Simulation summary

MS1 predicts that a neutral H interstitial defect in AlGa₄Mn (I4/mcm, no. 140) (supercell size: 24 atoms) has a N(E) within ~0.4 eV of EF of 0.433 states/eV per atom, a spin polarization near the Fermi level of -12.27 %, a total magnetization of the cell of 6.663 μB and a maximum local spin moment of 1.829 μB.

As measured, TlBr (Pm-3m) has a formation enthalpy of -173.2 kJ/mol, or -0.8975 eV/atom (298.15 K). HSE06 predicts that thallium bromide (TlBr) (Cmcm, no. 63) (remark: doubtful: it includes the strain energy of another functional's geometry) has an enthalpy of formation of -0.95 eV per atom.

HSE12 predicts that a (010)-oriented Au₅Sc surface (C2/m, no. 12) (8.1 Å thin film) has a work function φ of 4.45 eV.

SOGGA gives Sb₃SeZr₅ (P6₃/mcm, no. 193) a N(E) within ~0.4 eV of EF of 0.571 states/eV per atom.

GFN1-xTB (tight binding) gives substitutional As on the Ge site (site 1 of 7) in C₃Ge₇Si₆ (R3m, no. 160) (4.76% As substitution) (remark: doubtful: it relaxed to a cell whose proportions differ from the given one's by over 8%) a N(E) within ~0.4 eV of EF of 0.174 states/eV per atom.

optB88-vdW predicts that As₂NO₂PTh₄ (Pm, no. 6) (remark: doubtful: it includes the strain energy of another functional's geometry) has a formation energy referenced to the P2/m phases of Th₂NAsO and Th₂PAsO of 65.11 meV atom⁻¹.

PBEsol gives a neutral missing O atom in Cu₂O₈Sr₅ (I4/mmm, no. 139) (supercell size: 45 atoms) (remark: doubtful) a total magnetization of the cell of 0.445 μB and a maximum local spin moment of 0.226 μB.

Experiment gives undoped LaVO4 (monoclinic monazite, P21/c) a band gap of 3.4 eV (powder, 300 K, diffuse reflectance). TM predicts that Ta substituting for La in tetragonal LaVO4 (I41/amd) (1 in 6) has a calculated maximum gap around the Fermi energy of 2.648 eV and a calculated energy separation between the highest filled and lowest empty states of 0.155 eV.

r2SCAN+D3(BJ)-ATM gives In₂MgRh₃ (P-3m1, no. 164) a N(E) within ~0.2 eV of EF of 0.236 states/eV per atom.

HSE06 gives Al6N2P3As (Cm) a calculated maximum gap around the Fermi energy of 1.396 eV and a calculated energy separation between the highest filled and lowest empty states of 1.396 eV.

PBEsol gives a (010)-oriented Al₂NP surface (Cm, no. 8) (15.6 Å thin film) an E_vac − E_VBM of 5.50 eV.

HSE06 gives substitutional In on the Al site in Al₃NiTa₂ (R-3m, no. 166) (on 1 of 12 sublattice sites) a substitution energy E_sub of 1.60 eV.

PBEsol predicts that a neutral missing Al atom (site 2 of 2) in Al₂BiFeO₆ (R3, no. 146) (supercell size: 40 atoms) (remark: not the ground state) has a total magnetization of the cell of 11 μB and a maximum local spin moment of 3.827 μB.

HSE06 predicts that a (10-10)-oriented N₂TaY surface (R-3m, no. 166) (3.7 Å thin film) has a calculated band gap Eg of 0.00 eV.

TM gives a (010)-oriented AuCa₂Ga surface (Amm2, no. 38) (8.2 Å thin film) (remark: doubtful: it includes the strain energy of another functional's geometry) a specific surface energy of 0.89 J/m^2.

PBEsol predicts that the (11-20) surface of CuSnSb (P3m1) (6.1 Å film) has a specific surface energy of 0.58 J/m^2.

As measured, undoped PbO2 (β, P42/mnm) has an optical gap of 1.7 eV. HSEsol gives substitutional Mg on the Pb site in β-lead dioxide (12.5% Mg substitution) a calculated maximum gap around the Fermi energy of 0.481 eV, a calculated energy separation between the highest filled and lowest empty states of 0.481 eV, a total magnetization of the cell of 2 μB and a maximum local spin moment of 0.855 μB.

rMS-RPBEl gives Cu2GeSSe2 (Cm) a calculated band gap Eg of 0.00 eV.

PBEsol predicts that a (001)-oriented ordered Ga₀.₅Al₀.₅Cl₂ surface (P2₁/c, no. 14) (14.1 Å thin film) has a specific surface energy of 0.03 J/m^2.

r2SCAN predicts that a (010)-oriented ordered In₀.₆Ga₀.₄As₀.₈Sb₀.₂ surface (Cm, no. 8) (6.4 Å thin film) has a calculated direct band gap of 0.916 eV.

r2SCAN gives Ca2RuIrSn4 (Amm2) a lattice constant a of 7.607 angstrom, a b of 4.306 angstrom and a c lattice constant of 10.89 angstrom.

r2SCAN predicts that a neutral As vacancy (4-fold site) in Al3B3P4As2 (P3m1) (48-atom cell) has an average displacement of first-nearest-neighbor atoms away from the defect site of -0.156 angstrom and a greatest distance moved by any host atom of 0.310 angstrom.

r2SCAN gives ordered Hf₃.₅Ti₀.₅ZnGeC₂ (P3m1, no. 156) (middle dopant pair) a N(E) within ~0.4 eV of EF of 0.394 states/eV per atom and a pair interaction energy (negative = attractive) of 0.021 eV.

PET-MAD-S 1.6 (machine-learned potential) gives Ga substituting for Al in Sr3Al2Sn4 (C2/m) (1 in 6) a substitution energy E_sub of -0.14 eV.

optB88-vdW gives substitutional Sn on the In site in In₄PdZn (P4/mmm, no. 123) (on 1 of 16 sublattice sites) a N(E) within ~0.4 eV of EF of 0.348 states/eV per atom.

HSE06 gives Sr2CrO3 (Immm) a maximum local spin moment of 3.495 μB.

r2SCAN gives CoFe₄NiPd₂ (P4/mmm, no. 123) a calculated band gap Eg of 0.00 eV.

HSE06 gives Al₂As₄BGa (R3m, no. 160) a calculated maximum gap around the Fermi energy of 0.949 eV and a calculated energy separation between the highest filled and lowest empty states of 0.949 eV.

PBEsol predicts that HLuTe (P-6m2, no. 187) (remark: doubtful) has a CBM effective mass of 0.28 m_0.

MACE-MPA-0 (machine-learned potential) gives neutral Ga on the As site (site 1 of 3) in AlAs₃Ga₇N₅ (Cm, no. 8) (32-atom supercell, referenced to the pure elements) a defect formation energy of 0.82 eV.

HSE06 predicts that a (100)-oriented Ca₂Rh₂Sb surface (C2/c, no. 15) (4.8 Å thin film) has a calculated band gap Eg of 0.00 eV.

PBEsol gives neutral Na on the Sn site (3-fold site) in ordered K₀.₅Na₀.₅SnCl₃ (R3, no. 146) (supercell size: 30 atoms) (remark: doubtful: the moment doesn't fit the electron count, so bands are partly filled on this k-mesh) a total magnetization of the cell of 0.556 μB and a maximum local spin moment of 0.124 μB.